Simulation summary

We ran HSE06 on the CaBiS2Br(010) surface [C2/m] (8.0 Å film) and found that its calculated smallest direct gap is 3.049 eV.
We ran PBEsol on the (001) surface of NaReO4 [I41/a] (5.8 Å film) and found that its calculated smallest direct gap is 3.651 eV.
We ran PBEsol on a film with its surfaces parallel to the (11-20) planes of BeZnS2 (about 7 Å thick ({110} on the underlying cubic axes)) and found that its calculated smallest direct gap is 3.323 eV.
We ran optB86b-vdW on NaAlSe2 [I4/mcm] and found that its calculated smallest direct gap is 2.545 eV.
When the TiSe2(001) surface [Fd-3m] (7.5 Å film) is calculated with HSE06, the calculated smallest direct gap is 0.488 eV. When TiSe2 (P-3c1) is measured, the band gap is 0.15 eV (film, 1 layer, 10 K, ARPES).
We ran HSE06 on the Ag2AsSe3(100) surface [Imm2] (9.1 Å film) and found that its calculated smallest direct gap is 1.386 eV.
When ordered Zr0.5Ti0.5O2 [C2/m] is calculated with HSE06, the calculated smallest direct gap is 4.486 eV. Measurements on Zr0.5Ti0.5O2 (alloy, Pbcn) find a band gap of 3.65 eV (diffuse reflectance at room temperature).
When the (11-20) surface of MgBe2P2 [P-3m1] (7.3 Å film) is calculated with LAK, the calculated smallest direct gap is 1.967 eV.
We ran HSE06 on the Al2BAs3(010) surface [Imm2] (17.1 Å film) and found that its calculated smallest direct gap is 1.512 eV.
When YGe2NbO6 [Amm2] is calculated with LDA, the calculated smallest direct gap is 3.168 eV.
We ran HISS on the (100) surface of BeHg2Te3 [Cmc21] (19.6 Å film) and found that its calculated smallest direct gap is 1.897 eV.
When the Ra2ZrO4(100) surface [I4/mmm] (10.5 Å film) is calculated with r2SCAN, the calculated smallest direct gap is 2.817 eV.
When the BaSrCdPBi(100) surface [Cmc2_1] (9.2 Å film) is calculated with LDA, the calculated smallest direct gap is 0.287 eV.
We ran HISS on the (010) surface of FeAsSe [P21/c] (11.6 Å film) and found that its calculated smallest direct gap is 1.341 eV. Experiment gives bulk FeAsSe (arsenopyrite type, P21/c) a band gap of 0.6 eV (ceramic, thermal gap, from data at 600-900 K, resistivity versus temperature).
When the TlAsTe2(11-20) surface [R3m] (6.2 Å film) is calculated with HSE03, the calculated smallest direct gap is 1.009 eV.
When the InAl2N3(010) surface [Cc] (4.9 Å film) is calculated with GW (G0W0@r2SCAN), the calculated smallest direct gap is 2.759 eV.